Calculated properties

compound; space group; case; theory; remark; result; observed
ferroelectric orthorhombic hafnia; -; -3.6% biaxial strain parallel to (001), zero out-of-plane strain; PBE; -; "mean nearest-neighbour (NN) spacing 2.036 angstrom; shortest Hf nearest-neighbour distance 2.006 angstrom; first-shell Hf bond distance (max.) 2.182 angstrom"; -
ordered AlP0.4As0.4Sb0.2; R3m, no. 160; -; LAK; -; mh* (harmonic average over directions) 0.296 m_0; -
PbTiBa2O6; P4/mmm, no. 123; -; PBEsol; -; "lattice parameter a 4.149 angstrom; lattice parameter c 8.248 angstrom; ρ_calc 7.319 g cm⁻³; mean nearest-neighbour (NN) spacing 2.180 angstrom"; -
W2SSe3; P3m1; -; r2SCAN; doubtful: the k-points may have missed a band edge, or a crossing of bands; calculated energy band gap 0.93 eV; -
RbKLu2S4; C2/m; -; PBE; -; average nearest-neighbor distance at the 6-coordinate Lu site 2.723 angstrom; -
PbF2; P41212; -; LAK; -; calculated energy band gap 4.80 eV; PbF2 (CaF2 type, Fm-3m): band gap = 5.0 eV (approximate)
zirconium diphosphide; Pnma, no. 62; uniaxial strain ∥ [010]: +2%; MACE-MPA-0 (machine-learned potential); -; "strain energy 4.068 meV per atom; σ (uniaxial, tension positive) 4.008 GPa"; -
KMgP; P4/nmm; -3% biaxial strain in the (110) plane; PBE; -; "strain energy 10.70 meV per atom; average of the two in-plane principal stresses (tension taken as positive) -2.371 GPa"; -
WTaS2Se2; Pm, no. 6; -; PBE+D3(BJ); -; average nearest-neighbor distance at the 6-coordinate Ta site 2.542 angstrom; -
NiPtCo2; Cmmm, no. 65; fixed Co2PtPd cell; PBE; -; "average DOS within approximately ±0.2 eV of the Fermi level 1.321 states/eV per atom; mean magnitude of the group velocity on the Fermi surface 2.748 10⁵ m/s; spin polarization near the Fermi level -75.23 %; highest spin moment of any atom 1.875 μB; Drude ħω_p (rms average over x, y and z) 5.964 eV; mean ρ0 × λ over crystal directions 6.801 10⁻¹⁶ Ω m²"; -
ordered Hf0.25Zr0.75O2; Pmm2, no. 25; biaxial ε∥ = +2%, (010) plane; PBE; -; calculated energy band gap 4.12 eV; -
ordered Ba0.5Sr0.5TiO3; Cm, no. 8; uniaxial strain ∥ [100]: +0.5%; PET-MAD-S 1.6 (machine-learned potential); -; V/N 12.5 A^3/atom; -
Zn2MgS2Se; P3m1, no. 156; -; PBE; -; V/N 22.3 A^3/atom; -
YNbO4; P-4m2; at 5 GPa; PBEsol; -; V/N 10.9 A^3/atom; YNbO4 (C2/c) at ambient pressure: volume = 12.36 Å³/atom (diffraction)
Zn3Mn; Pm-3m, no. 221; -; LDA (VWN); not the ground state; "average DOS within approximately ±0.2 eV of the Fermi level 0.556 states/eV per atom; mean magnitude of the group velocity on the Fermi surface 4.342 10⁵ m/s; spin polarization near the Fermi level -2.28 %; highest spin moment of any atom 2.349 μB"; Zn3Mn (α): ordered moment = 2.5 μB (for Mn, neutron diffraction)
BiNiRe; F-43m, no. 216; -; RPBE; -; ΔHf 1.10 eV per atom; -
NiCo2Fe; P4/mmm, no. 123; uniaxial strain ∥ [100]: +1%; MEAM (force field); -; "strain energy 0.612 meV per atom; σ (uniaxial, tension positive) 1.751 GPa"; -
Sc2SeTe2; -; 2D sheet; PBE; without LO-TO splitting; highest phonon wavenumber at q = 0 (without LO–TO splitting) 257 cm-1; -
ordered WNbSe3.5Te0.5; Pm, no. 6; biaxial ε∥ = +1.5%, (001) plane; PBE+D3(BJ); -; V/N 21.4 A^3/atom; -
AgAuPd2; C2/m, no. 12; pressurized to 15 GPa; EAM (force field); -; V/N 14.6 A^3/atom; -
ordered AlP0.8As0.2; Imm2, no. 44; -; PBE; without LO-TO splitting; highest phonon wavenumber at q = 0 (without LO–TO splitting) 436 cm-1; -
germanium diselenide; Fdd2, no. 43; -; PBE; doubtful; mh* (harmonic average over directions) 1.788 m_0; -
Al2LuLaO6; P-3m1, no. 164; biaxial ε∥ = +2.25%, (11-20) plane; r2SCAN; -; "lattice parameter a 3.577 angstrom; lattice parameter c 11.66 angstrom; ρ_calc 6.115 g cm⁻³; mean nearest-neighbour (NN) spacing 1.945 angstrom; shortest Al nearest-neighbour distance 1.801 angstrom; first-shell Al bond distance (max.) 1.822 angstrom"; -
GeSi2; P-3m1; -; PBEsol; -; V/N 21.0 A^3/atom; -
BiPb2ScS6; Fm-3m, no. 225; -; PET-OMAD-S (machine-learned potential); -; lowest zone-centre optic mode frequency (negative when imaginary) -163.6 cm-1; -
RhCo3; P-6m2, no. 187; -; r2SCAN; -; "average DOS within approximately ±0.2 eV of the Fermi level 0.761 states/eV per atom; mean magnitude of the group velocity on the Fermi surface 3.910 10⁵ m/s; spin polarization near the Fermi level -58.71 %; highest spin moment of any atom 2.020 μB"; -
AlGaO3; R3c, no. 161; uniaxial strain ∥ [0001]: -2%; PBE; -; "lattice parameter a 4.960 angstrom; lattice parameter c 13.08 angstrom; ρ_calc 5.174 g cm⁻³; mean nearest-neighbour (NN) spacing 1.898 angstrom; shortest O nearest-neighbour distance 1.889 angstrom; first-shell O bond distance (max.) 2.114 angstrom"; -
Pb2TlCsF6; R3, no. 146; -; PBE; -; calculated lowest direct bandgap 3.970 eV; -
3R-cuprous aluminate; -; -; PET-OMat-S (machine-learned potential); -; "elastic tensor component C44 32.89 GPa; Hill-averaged Poisson ratio 0.305; vL (polycrystal) 7.286 km s⁻¹; aggregate shear-wave velocity VS 3.861 km s⁻¹; Debye temperature from elastic wave velocities 592.4 K"; -
AlRuLa2O6; P4/mmm, no. 123; pressurized to 3 GPa; PBE; -; net spin moment 0.06 μ_B/atom; -
CrWNb2N4; Fmm2, no. 42; -; PBE; -; "average DOS within approximately ±0.4 eV of the Fermi level 0.298 states/eV per atom; spin polarization near the Fermi level 40.05 %; highest spin moment of any atom 1.710 μB"; -
W2HfVS8; Pmm2; -; PBE; -; average DOS within approximately ±0.4 eV of the Fermi level 0.465 states/eV per atom; -